Simulation summary

Experimentally, SnCl2 (Pnma) has a = 7.793, b = 4.43, c = 9.207 Å (diffraction, on the paper's own axes) and a density of 3.95 g/cm³ (given as specific gravity). At the rev-vdW-DF2 level, cotunnite-type tin dichloride shows a unit-cell parameter a of 7.707 Å, a unit cell dimension b of 4.385 Å, a lattice parameter c of 9.190 Å, a ρ of 4.055 g/cm³ and an average nearest-neighbor distance of 2.738 Å.
At the rev-vdW-DF2 level, trigonal PbGe2C (P3m1) shows a unit-cell parameter a of 3.248 Å, a lattice parameter c of 8.592 Å, a ρ of 7.709 g/cm³, an average nearest-neighbor distance of 2.248 Å, a distance from carbon to the closest atom in its first coordination shell of 1.961 Å and a maximum first-shell C–neighbour separation r_max of 1.961 Å.